DFT-PBEsol gives Mn3Co2PtNi2 in Fmm2, no. 42 (remark: doubtful) an average volume per atom of 11.5 Å3/atom. optB88-vdW predicts that Tl2Ag2SeS in I-4m2, no. 119 (remark: doubtful: it includes the strain energy of another functional's geometry) has an energy relative to the ordered P4mm structure of -1.527 meV atom⁻¹. DFT-PBEsol predicts that YbMn2Ge2 in I4/mmm, no. 139 (under biaxial strain of -0.8% in the (001) plane) (remark: not the ground state) has an average volume per atom of 16.0 Å3/atom. Measurements on unstrained YbMn2Ge2 (I4/mmm) find a volume of 17.89 Å³/atom (diffraction). CHGNet 0.3.0 (machine-learned potential) gives MgZnCo4S8 in F-43m an average volume per atom of 16.3 Å3/atom. PET-OMat-S (machine-learned potential) gives Mg3Cu2Hg2P4 in P-3m1, no. 164 an average volume per atom of 18.0 Å3/atom. HSE06+D3 predicts that POCl3 in Pmn21, no. 31 (remark: doubtful: two programs disagree under rev-vdW-DF2) has a unit-cell edge length c of 5.238 Å. PET-MAD-S 1.6 (machine-learned potential) gives In4PAsBiSb in Pm a G_VRH of 21.06 GPa, a VRH Young's modulus of 54.95 GPa, a Poisson's ratio (Voigt–Reuss–Hill average) of 0.305, a polycrystalline longitudinal sound velocity of 3.567 km s⁻¹, a polycrystalline transverse sound velocity of 1.891 km s⁻¹ and a Debye characteristic temperature from elastic data of 199.1 K. DFT-PBEsol predicts that TiMoTaC3 in P3m1, no. 156 (P = 16 GPa) has a density of electronic states g(E) within roughly 0.2 eV on either side of the Fermi level of 0.368 states/eV per atom. DFT (LDA) gives CsRbNbCl4Br2 in I-4m2, no. 119 (+3% strain along [001], no Poisson relaxation) a density of electronic states g(E) within roughly 0.2 eV on either side of the Fermi level of 1.204 states/eV per atom. HSE06@PBE gives an ultrathin sheet of BiSb3SeTe5 (in-plane uniaxial ε = +4%, ⊥ shortest lattice translation) (remark: doubtful) an ionisation energy of 5.24 eV. MACE-MPA-0 (machine-learned potential) predicts that W6PtCu in P4/mmm, no. 123 (remark: without LO-TO splitting) has a highest Γ-point phonon frequency of 179 cm-1. PET-MAD-S 1.6 (machine-learned potential) predicts that W4Ru5Ag in C2/m, no. 12 (remark: without LO-TO splitting) has a highest Γ-point phonon frequency of 248 cm-1. PET-MAD-S 1.6 (machine-learned potential) gives CsPbBr3 in P4/mbm, no. 127 (under biaxial strain of +2.4% in the (001) plane) an average volume per atom of 42.1 Å3/atom. As measured, unstrained CsPbBr3 (Pnma) has a volume of 39.66 Å³/atom (293 K, diffraction). rev-vdW-DF2 gives VAsO5 in P4/nmm, no. 129 a hole effective mass m_h* harmonically averaged over directions of 1.750 m_0 and a 50th-percentile optical transition energy of 5.541 eV. TM gives MgTiZn in P4/nmm (on the lattice of MgHfZn) a density of electronic states g(E) within roughly 0.2 eV on either side of the Fermi level of 0.719 states/eV per atom. HSE03 predicts that Ca4Cu8SnGeAs6 in I-42m, no. 121 has a calculated band gap E_g of 0.00 eV.